Simulation summary

* Cu$_{2}$FeSr$_{3}$O$_{6}$ in C2/m: HSE06 net magnetic moment μ 0.3 Bohr magnetons per atom
* Co$_{2}$B (dicobalt boride) in I4/mcm: PBEsol+SOC net magnetic moment μ 0.6 Bohr magnetons per atom; vs expt.: saturation moment per atom 0.507 μB (printed per 3d atom)
* NiRuCoAl in Pmmm: PBEsol net magnetic moment μ 0.6 Bohr magnetons per atom
* CoNbTi$_{4}$ in P4/mmm, +4.5% shear strain between [001] and [100]: HSEsol net magnetic moment μ 0.1 Bohr magnetons per atom
* Ag$_{3}$Ti in P6$_{3}$/mmc, -1% biaxial strain in the (0001) plane: PBEsol net magnetic moment μ 0.2 Bohr magnetons per atom
* CuV$_{2}$O$_{6}$ (copper metavanadate) in P-1, -1% uniaxial strain along [001]: PBEsol net magnetic moment μ 0.1 Bohr magnetons per atom
* Cu2Sb-type MnAlGe in P4/nmm: PBEsol+SOC net magnetic moment μ 0.7 Bohr magnetons per atom; vs expt.: net moment 0.567 μB/atom (extrapolated to 0 K, by magnetisation measurements, on a single crystal)
* NiRu$_{2}$W in P4/mmm, on the lattice of NbRu2Ni: LDA net magnetic moment μ 0.0 Bohr magnetons per atom
* θ-manganese mononitride in I4/mmm: rev-vdW-DF2+SOC net magnetic moment μ 0.0 Bohr magnetons per atom
* IrBaAsO$_{6}$ in P312: r²SCAN net magnetic moment μ 0.2 Bohr magnetons per atom
* VHfSe$_{4}$ in P2/m: r²SCAN net magnetic moment μ 0.2 Bohr magnetons per atom
* Au$_{4}$MnHf in C2/m: r²SCAN net magnetic moment μ 0.7 Bohr magnetons per atom